* monoclinic HfO2 [P21/c], -0.75% biaxial strain in the (001) plane: PBEsol lowest optical phonon at the zone centre (negative if imaginary) 109.6 cm⁻¹, mean electronic relative permittivity 4.891, long-wavelength refractive index (mean over directions) 2.212; vs measured: HfO2 (monoclinic, P21/c): refractive index 2.01 (film, at 550 nm, spectroscopic ellipsometry); unstrained HfO2 (phase not stated): electronic permittivity 4 (refractive index squared)
* Nb3TiC2N2 [P3m1, no. 156]: PET-OMat-S (machine-learned potential) lowest optical phonon at the zone centre (negative if imaginary) 94.47 cm⁻¹
* Sc3WHf3N8 [R-3m, no. 166]: MACE-MPA-0 (machine-learned potential) lowest optical phonon at the zone centre (negative if imaginary) 81.62 cm⁻¹
* KSbF6 [R-3]: HSE06 lowest optical phonon at the zone centre (negative if imaginary) 40.72 cm⁻¹
* NdGeSi [Cmcm, no. 63]: MACE-MPA-0 (machine-learned potential) lowest optical phonon at the zone centre (negative if imaginary) 32.02 cm⁻¹
* Cu4ZrSnTe6 [Cm, no. 8]: MACE-MPA-0 (machine-learned potential) lowest optical phonon at the zone centre (negative if imaginary) 29.28 cm⁻¹
* AuAlSnSe4 [I-4]: MACE-MPA-0 (machine-learned potential) lowest optical phonon at the zone centre (negative if imaginary) 15.09 cm⁻¹
* B4PAsSb2 [Pmm2]: PET-MAD-S 1.6 (machine-learned potential) lowest optical phonon at the zone centre (negative if imaginary) 113.9 cm⁻¹
* SrNbB4 [P6/mmm, no. 191]: r2SCAN lowest optical phonon at the zone centre (negative if imaginary) 148.5 cm⁻¹
* C5H5NTe3 [P-1, no. 2]: PET-OMat-S+D3(BJ) (machine-learned potential) lowest optical phonon at the zone centre (negative if imaginary) 45.53 cm⁻¹
* Hg2Cd5S4Se3 [R3m]: PET-OMAD-S (machine-learned potential) lowest optical phonon at the zone centre (negative if imaginary) 16.31 cm⁻¹
* AgBSi4N4 [P-43m, no. 215]: PET-OMAD-S (machine-learned potential) lowest optical phonon at the zone centre (negative if imaginary) 37.22 cm⁻¹
* Sr2HfFeO6 [Fm-3m]: PBEsol lowest optical phonon at the zone centre (negative if imaginary) -58.10 cm⁻¹
* SrBi2HfO6 [R3]: MACE-MPA-0+D3(BJ) (machine-learned potential) lowest optical phonon at the zone centre (negative if imaginary) 75.95 cm⁻¹
* MgHg2Te3 [Imm2, no. 44]: PBEsol lowest optical phonon at the zone centre (negative if imaginary) 23.63 cm⁻¹
* Xe [P63/mmc], at 3 GPa: r2SCAN+D3(BJ) lowest optical phonon at the zone centre (negative if imaginary) 39.33 cm⁻¹
* Na2ScH5 [P4/mmm, no. 123]: PET-OMAD-S (machine-learned potential) lowest optical phonon at the zone centre (negative if imaginary) -423.5 cm⁻¹
* Sr2Ag2CoO2Se2 [I4/mmm, no. 139]: MACE-MPA-0 (machine-learned potential) lowest optical phonon at the zone centre (negative if imaginary) 44.87 cm⁻¹
* Ag3Te6BrCl2 [P1, no. 1]: PET-OMat-S (machine-learned potential) lowest optical phonon at the zone centre (negative if imaginary) 27.81 cm⁻¹
* BaSrHgSi [F-43m, no. 216]: PBEsol lowest optical phonon at the zone centre (negative if imaginary) 62.87 cm⁻¹
* BaPb3S4 [Cmmm, no. 65]: AM05 lowest optical phonon at the zone centre (negative if imaginary) -28.01 cm⁻¹
* Ba2MnTeO6 [P4/mmm, no. 123]: MACE-MPA-0 (machine-learned potential) lowest optical phonon at the zone centre (negative if imaginary) 72.04 cm⁻¹
* RbHgBr3 [Pm-3m]: PET-OMAD-S (machine-learned potential) lowest optical phonon at the zone centre (negative if imaginary) 19.21 cm⁻¹
* Sc2Rh4ZnSn [R-3m, no. 166]: PET-OMat-S (machine-learned potential) lowest optical phonon at the zone centre (negative if imaginary) 107.4 cm⁻¹